DFT results

Within r2SCANh, calcium mercury germanide (Ca2HgGe) (I4/mmm, No. 139) (remark: doubtful) is found to have a volume of 25 Å3/atom.
Within HSE, rhombohedral antimony (+0.5% biaxial strain in the (11-20) plane) is found to have a volume of 31 Å3/atom. As measured, unstrained Sb (R-3m) has a volume of 30.14 Å³/atom (diffraction).
Within r²SCAN, Ga5NP4 (Imm2, No. 44) is found to have a volume of 18 Å3/atom.
Within GGA-PBEsol, ZnAuCuGeS4 (I-4, No. 82) is found to have a volume of 19 Å3/atom.
CuCNTe (P6_3mc, No. 186) was studied in vdW-DF2, where its volume equals 26 Å3/atom.
barium iridium zinc nitride (Ba2IrZnN) (P4/mmm, No. 123) (+1% uniaxial strain along [110]) was studied in r2SCAN+SOC, where its volume equals 25 Å3/atom.
Ti3MoSi2 (Cmmm) was studied in SevenNet-l3i5 (machine-learned potential), where its volume equals 15 Å3/atom.
Within SOGGA, Sc2FeCuCo4C2 (I4/mmm) is found to have a volume of 11 Å3/atom.
Within r²SCAN, marcasite-type ruthenium dinitride is found to have a volume of 9 Å3/atom.
Within MACE-MPA-0 (machine-learned potential), TiCdCu2S2Te2 (Fmm2, No. 42) (at 2 GPa) is found to have a volume of 24 Å3/atom.
Within SevenNet-l3i5 (machine-learned potential), ZnBaTe2O7 (Ama2, No. 40) (at 2.5 GPa) is found to have a volume of 14 Å3/atom. In experiments on ZnBaTe2O7 (Ama2) at ambient pressure, the volume is 14.12 Å³/atom (296 K, diffraction).
Within GFN1-xTB (tight binding), gallium aluminum arsenide (GaAl4As5) (I-4m2, No. 119) is found to have a volume of 22 Å3/atom.
Rb2AsF5 (I4mm, No. 107) was studied in GGA-PBEsol, where its volume equals 19 Å3/atom.
barium yttrium telluride (BaYTe2) (R-3m, No. 166) was studied in r²SCAN, where its volume equals 35 Å3/atom.
W2TiSiC4 (P3m1) (-1% biaxial strain in the (0001) plane) was studied in BEEF-vdW, where its volume equals 12 Å3/atom.
ZrGe2S2Se4 (C2, No. 5) was studied in r2SCAN+rVV10 (remark: doubtful: it relaxed to a cell whose proportions differ from the given one's by over 8%), where its volume equals 24 Å3/atom.
Within MACE-MPA-0 (machine-learned potential), lanthanum gallium aluminum germanide (La2GaAl2Ge) (Amm2, No. 38) is found to have a volume of 24 Å3/atom.
Within GGA-PBEsol, vanadium(V) oxide (C2/m, No. 12) is found to have a volume of 14 Å3/atom. Experiment gives it a volume of 12.42 Å³/atom (diffraction).
magnesium cadmium tin arsenide (MgCdSn2As4) (I-4, No. 82) was studied in SevenNet-l3i5 (machine-learned potential), where its volume equals 29 Å3/atom.
orthorhombic ZnGeN2 (Pna21) (-1% uniaxial strain along [100]) was studied in PET-MAD-S 1.6 (machine-learned potential), where its volume equals 11 Å3/atom. When unstrained ZnGeN2 (Pna21) is measured, the volume is 11.40 Å³/atom (diffraction).
Within GGA-PBEsol, Ga5N3As2 (R3m) (at 7.5 GPa) is found to have a volume of 14 Å3/atom.
Within r²SCAN, indium aluminum phosphide (In3AlP4) (I-42m, No. 121) is found to have a volume of 24 Å3/atom.
barium nickel zinc arsenide (Ba2NiZnAs2) (P-6m2, No. 187) was studied in r2SCAN+rVV10, where its volume equals 25 Å3/atom.
PtRbO6Cl (P312, No. 149) (-1% uniaxial strain along [0001]) was studied in r²SCAN, where its volume equals 15 Å3/atom.